Calculated properties

[HSE06 hybrid DFT] lead hafnate [R3m, No. 160], at a pressure of 10 GPa: mean atomic volume = 13.4 Å³/atom; vs experiment: PbHfO3 (Pbam) at ambient pressure: volume 13.97 Å³/atom (diffraction)
[TASK] Fe2BiSbO8 [Immm], +1.6% uniaxial strain along [100] (remark: doubtful): computed electronic band gap = 1.29 eV
[TASK] RbNa2BiBr6 [R3, No. 146] (remark: doubtful): electron effective mass = 7.80 mₑ
[PET-OMAD-S (machine-learned potential)] Y2CS [R3m], -0.75% biaxial strain in the (11-20) plane: strain-induced change in total energy = 1.472 meV per atom, avg. in-plane stress (+ = tension) = -1.713 GPa
[GGA-PBEsol] VWCN [P3m1, No. 156], ε_[11-20] = -0.8%, uniaxial (remark: doubtful): room-temperature resistivity = 21.4 μΩ·cm
[r2SCAN meta-GGA] RbVI3 [P6_3/mmc, No. 194] (remark: not the ground state): magnetization M = 0.60 μB per atom
[PET-OMAD-S (machine-learned potential)] Ti3Ir2Ga3 [P-62m, No. 189]: elastic stiffness coefficient c44 = 89.94 GPa, Poisson's ratio (Hill) = 0.311, longitudinal sound speed in the polycrystalline material = 4.985 km/s, polycrystalline transverse sound velocity = 2.609 km/s, θD^el = 349.1 K
[HSE06 hybrid DFT] MgCdHg2Se4 [Pm, No. 6]: ⟨d⟩ from the Se site to its 4 NNs = 2.648 Å
[r2SCAN meta-GGA] In7N3As3Sb [Imm2, No. 44], ε_[001] = -2.4%, uniaxial: longest N–neighbour distance in the first coordination sphere = 2.282 Å, average transverse strain = 0.911 %
[PET-OMat-S (machine-learned potential)] Sn3Si4C3 [R3m, No. 160], +3% (0001) biaxial strain, out-of-plane dimension fixed: strain-induced change in total energy = 16.81 meV per atom, avg. in-plane stress (+ = tension) = 4.605 GPa
[DFT-LDA] CdHg3Zn2Se6 [Cm, No. 8] (remark: doubtful: it includes the strain energy of another functional's geometry): mixing energy relative to Hg2ZnSe3 and Cd2ZnSe3 in the P3m1 structure = 0.963 meV per atom
[optB86b-vdW] Hf2Pt2ZnHg [C2/m, No. 12], (001) plane strained biaxially by +1.6%: N(E) within ~0.2 eV of EF = 0.412 states/eV per atom